Computed values

Crystal  Space group  Theory  Result  expt.
Ga3Ce3Ge2O10S3  P-62c  r²SCAN+D4  atomic volume 15.5 Å3/atom  -
Al2Gd  Fd-3m  r²SCAN0  B0 83 GPa  bulk modulus 78 GPa
CeSi  Pnma  optB88-vdW  net magnetic moment μ 0.47 μB/atom  saturation moment per atom 0.875 μB (orthorhombic FeB-type, single crystal)
Ni3V2O8  Cmce  LAK  isotropic modulus of rigidity 68.6 GPa; Young's modulus (isotropic average) 177 GPa; isotropic Poisson ratio ν 0.289; stiffness matrix element C11 223 GPa; stiffness matrix element C12 94.1 GPa; stiffness matrix element C13 90.6 GPa  -
rock-salt lanthanum nitride  Fm-3m  r²SCANh  calculated direct gap Eg^dir 0.75 eV  -
K2Mn(SO4)2·2H2O  P-1  PBE0  calculated VBM–CBM gap 6.64 eV  -
CaZnOS  P63mc  revPBE  E_form -1.78 eV atom⁻¹  -
CASN  Cc  optB86b-vdW  atomic volume 11.8 Å3/atom  -